DFT results

At the r2SCAN+rVV10 level, lithium metaborate dihydrate (LiH4BO4) (C2, No. 5) shows a calculated band gap of 5.84 eV.
At the DFT-r2SCAN level, Co3InSn2 (P6/mmm) shows a calculated band gap of 0.00 eV.
According to DD-RSH-CAM with spin-orbit coupling, ZnMgTe2 (I-42d, No. 122) has a calculated band gap of 3.06 eV.
According to r2SCAN+U, VLiO2 (I41/amd, No. 141) has a volume of 8.8 Å³/atom.
At the DFT-r2SCAN level, AlV3N (Pm-3m, No. 221) shows a bulk modulus of 168 GPa.
At the DFT-PBEsol level, HgCdO2 (R-3m) shows a density of 8.82 g/cm³.
At the PBEsol, harmonic level, RbAg2F7 (C2/c) shows a lowest optical phonon at Γ (negative if imaginary) by PBEsol of 28 cm⁻¹, a highest phonon at Γ without the LO shift by PBEsol of 588 cm⁻¹, a lowest phonon among the waves that double the cell (negative if imaginary) by PBEsol of 22 cm⁻¹, a most imaginary phonon (negative, or 0 if there is none) by PBEsol of 0 cm⁻¹, a top of the phonon spectrum by PBEsol of 612 cm⁻¹ and a mean phonon frequency by PBEsol of 233 cm⁻¹.
At the DFT-r2SCAN level, In2BaSe4 (I422, No. 97) shows a magnetic moment of 0.00 μB/atom.
According to DFT-r2SCAN, PdXe2F2 (I4/mmm, No. 139) has a density of 4.07 g/cm³, an energy above competing phases of 168 meV/atom, a cohesive energy of 1.88 eV/atom and a states at Fermi level of 0.40 per eV per atom.
At the DFT-r2SCAN level, Li2PbO3 (C2/c) shows a formation energy of -1.58 eV/atom.
In experiments on Ni3Mo2O11Te (C2/m), the volume is 12.08 Å³/atom (293 K, diffraction). According to r2SCAN+U, Ni3Mo2O11Te (C2/m, No. 12) has a volume of 12.1 Å³/atom.
At the r2SCAN linear response, Monte Carlo level, PdCo2MnN (P4/mmm, No. 123) (transition: Curie) shows a Curie temperature by linear response of 910 K.
At the DFT-r2SCAN level, Ag2MnSnS4 (Pmn21) shows a volume of 23.6 Å³/atom.
At the PBE+U level, Mn2F5 (C2/c, No. 15) (remark: the magnetic order is undecided) shows a largest atomic moment of 4.28 μB, a magnetisation of 0.09 T and a lead of parallel spins over the best other order of -10 meV per magnetic atom.
In experiments on SnTi3 (P63/mmc), the density is 6 g/cm³. At the DFT-r2SCAN level, orthorhombic SnTi3 (no spin) shows a density of 6.09 g/cm³ and a states at Fermi level of 0.67 per eV per atom.
At the a test of r2SCAN's magnetic order (no splitting calculated) level, Cu2BaO3 (P41212, No. 92) shows a mean altermagnetic splitting in HSE06 of 0.000 eV.
At the DFT-r2SCAN level, Ir2SrP2 (P3121, No. 152) shows a density of 9.55 g/cm³, an energy above competing phases of -101 meV/atom and a cohesive energy of 5.59 eV/atom.
At the HSEsol level, LuCsSiS4 (C2/m, No. 12) shows a formation energy of -1.54 eV/atom.
According to DFT-r2SCAN, Ga2Fe2Y2C (C2/m, No. 12) has a largest atomic moment of 2.23 μB, a magnetisation of 0.00 T, a size of the spin polarisation at Fermi level of 0.0 % and a lead of parallel spins over the best other order of -126 meV per magnetic atom.
At the DFT-PBE level, Cr5TlTe2Se6 (C2/m, No. 12) shows a largest atomic moment of 2.78 μB, a magnetisation of 0.00 T, a size of the spin polarisation at Fermi level of 0.0 % and a lead of parallel spins over the best other order of -0.6 meV per magnetic atom.
At the r2SCAN+rVV10 level, Cs3VF6 (I4/m) shows a largest atomic moment of 1.52 μB, a magnetisation of 0.11 T and a lead of parallel spins over the best other order of 0.0 meV per magnetic atom.
According to DFT-r2SCAN, CuLi3O2 (P42/mcm, No. 132) has a formation energy of -1.61 eV/atom.
According to DFT-PBE, ScTeCl (P63mc, No. 186) has a density of 3.52 g/cm³, an energy above competing phases of 79 meV/atom and a cohesive energy of 4.23 eV/atom.
At the r2SCANh level, WLiRbO4 (F-43m, No. 216) shows a calculated least direct gap of 5.54 eV, a density of 3.84 g/cm³ and an energy above competing phases of 37 meV/atom.